Within r²SCAN, K3 Ni1 O3 [P21/m, no. 11] is found to have a mean atomic volume of 19.8 Å^3/atom.
Within HSE, Ca1 Ge1 Li2 [Pmmn, no. 59] is found to have a mean atomic volume of 21.0 Å^3/atom.
Within r²SCAN, La2 N2 Pt1 [I4/mmm, no. 139] is found to have a mean atomic volume of 17.9 Å^3/atom.
Within r2SCAN+rVV10, VOF (vanadium(III) oxyfluoride) [Pna21, no. 33] is found to have a mean atomic volume of 10.6 Å^3/atom.
Within r2SCAN+U, F7 Mn2 W1 [C2/m, no. 12] is found to have a mean atomic volume of 15.7 Å^3/atom.
Within r2SCAN+rVV10, O3-NaVO2 is found to have a mean atomic volume of 10.2 Å^3/atom.
Within r²SCAN, Cs1 Cu6 Na1 S4 [P-1, no. 2] is found to have a mean atomic volume of 18.1 Å^3/atom.
Within r²SCAN, Ce1 O6 Pa1 Ra2 [C2/m, no. 12] is found to have a mean atomic volume of 18.2 Å^3/atom.
Within r²SCAN, Mo1 N6 W1 Y2 [Pc, no. 7] is found to have a mean atomic volume of 12.1 Å^3/atom.
Be1 Co1 Fe1 V1 [F-43m, no. 216] was studied in r²SCAN, where its mean atomic volume equals 10.0 Å^3/atom.
Ga2 Te1 U2 [R-3m, no. 166] was studied in GGA-PBE, where its mean atomic volume equals 24.6 Å^3/atom.
Within GGA-PBE, rutile hafnium dioxide (non-spin-polarized) is found to have a mean atomic volume of 12.8 Å^3/atom. Experiment gives HfO2 (P21/c) a volume of 11.53 Å³/atom (diffraction).
Bi2 I10 Sn5 [R-3m, no. 166] was studied in r2SCAN+rVV10, where its mean atomic volume equals 40.2 Å^3/atom.
Ca2 Lu1 O6 Ru1 [Pna21, no. 33] was studied in r²SCAN, where its mean atomic volume equals 12.5 Å^3/atom.
Within r²SCAN, cubic perovskite caesium calcium bromide is found to have a mean atomic volume of 37.2 Å^3/atom.
Within r²SCAN, Co3O4 (tricobalt tetraoxide) [Imma, no. 74] is found to have a mean atomic volume of 9.3 Å^3/atom. When Co3O4 (Fd-3m) is measured, the volume is 9.43 Å³/atom (296 K, diffraction).
Within r²SCAN, Mo2 Ta7 W9 [P-3m1, no. 164] is found to have a mean atomic volume of 16.6 Å^3/atom.
Be3 Tc2 Zn1 [P63/mmc, no. 194] was studied in r²SCAN, where its mean atomic volume equals 10.5 Å^3/atom.
Sm2(O2)3 [R-3c] was studied in r²SCAN, where its mean atomic volume equals 12.4 Å^3/atom.
Within GGA-PBE, B1 F1 Ti1 [Cmcm, no. 63] is found to have a mean atomic volume of 9.6 Å^3/atom.
As1 La1 Ni1 [I41md, no. 109] was studied in r²SCAN, where its mean atomic volume equals 20.5 Å^3/atom.
Within r2SCAN+U, BaFe2O4 (barium monoferrite) [Imm2, no. 44] is found to have a mean atomic volume of 15.8 Å^3/atom. When BaFe2O4 (Cmc21) is measured, the volume is 15.40 Å³/atom (diffraction).
Within HSE, NaCuS [P4/nmm] is found to have a mean atomic volume of 16.9 Å^3/atom.
Within r²SCAN, Y2Hf2O7 [Cm] is found to have a mean atomic volume of 12.7 Å^3/atom.